DFT results

Formula & Symmetry & System & Theory & Remark & Result & lab value \\
\hline
Bi$_{4}$O$_{5}$Se & P$\bar{1}$, No. 2 & - & GGA-PBEsol & - & net moment 0.0 μB per atom & - \\
Gd$_{3}$ZrAs$_{4}$ & Pm$\bar{3}$m, No. 221 & - & r²SCAN & - & shear modulus 60 GPa; Young's modulus 147 GPa & - \\
Ba$_{2}$LaTaO$_{6}$ & C2/m, No. 12 & - & r²SCAN & - & bulk modulus 131 GPa & - \\
C15 titanium diberyllide & - & - & GGA-PBEsol & - & density 3.37 g/cm³; states at Fermi level 0.50 per eV per atom & density = 3.262 g/cm³ (X-ray density) \\
NaC$_{6}$ & P6$_{3}$/mmc, No. 194 & - & r²SCAN & - & net moment 0.0 μB per atom & - \\
sodium cyanate & R3m, No. 160 & - & GGA-PBE & - & volume 15 Å³ per atom & volume = 13.93 Å³/atom (diffraction) \\
Ta$_{2}$W & I4/mmm, No. 139 & - & r²SCAN & - & net moment 0.0 μB per atom & - \\
CsRbPdI4 & I-4m2 & - & r2SCAN+rVV10 & - & energy of formation -1.1 eV per atom & - \\
Ca$_{2}$Fe$_{3}$O$_{7}$ & R3m, No. 160 & - & r2SCAN+U & - & density 3.11 g/cm³; energy above competing phases 85 meV/atom & - \\
barium magnesium carbonate & R$\bar{3}$, No. 148 & - & r²SCAN & - & calculated least direct gap 4.98 eV & - \\
U$_{8}$C$_{7}$As$_{4}$ & P2/m, No. 10 & - & r²SCAN & - & volume 18 Å³ per atom & - \\
Fe$_{4}$AlSi$_{8}$ & P4/mmm, No. 123 & - & r²SCAN & - & net moment 0.0 μB per atom & - \\
Ba$_{2}$VO$_{3}$F$_{3}$ & Cm, No. 8 & - & GGA-PBEsol & - & volume 14 Å³ per atom & - \\
Al$_{2}$TaO$_{5}$F & C2/m, No. 12 & - & HSE & - & calculated least direct gap 5.91 eV & - \\
B2 LuIr & - & - & r²SCAN & - & density 16.43 g/cm³; energy above competing phases -108 meV/atom; cohesive energy 6.74 eV/atom; states at Fermi level 0.31 per eV per atom & - \\
ThZrO$_{4}$ & P2$_{1}$/m, No. 11 & - & HSE & - & net moment 0.0 μB per atom & - \\
LiBeH$_{3}$ & P$\bar{1}$, No. 2 & - & r²SCAN & - & density 0.63 g/cm³; cohesive energy 2.73 eV/atom & - \\
ThTaN$_{3}$ & Pnma, No. 62 & - & GGA-PBE & - & volume 13 Å³ per atom & - \\
YRhSi3 & I4mm & - & r²SCAN & - & shear modulus 60 GPa; Young's modulus 155 GPa & - \\
chromium dioxide & Pbcn, No. 60 & element: Li & the filling of voids (a learned potential's choice of filling) & - & Li atoms taken up per formula unit 1 & - \\
ordered TiGa$_{0.5}$Al$_{0.5}$ & P4/mmm, No. 123 & - & the RPA on formation and cohesion (on PBEsol's orbitals) & from hcp Ti & formation energy by the RPA -0.46 eV per atom & - \\
Cs$_{2}$PdAs$_{2}$ & Cmcm, No. 63 & - & HSEsol & - & volume 33 Å³ per atom & - \\
NaZn$_{4}$As$_{3}$ & R$\bar{3}$m, No. 166 & - & r2SCAN+rVV10 & - & shear modulus 31 GPa; Young's modulus 78 GPa & - \\
TlAgF$_{6}$ & P$\bar{1}$, No. 2 & - & r²SCAN & - & calculated least direct gap 1.47 eV & - \\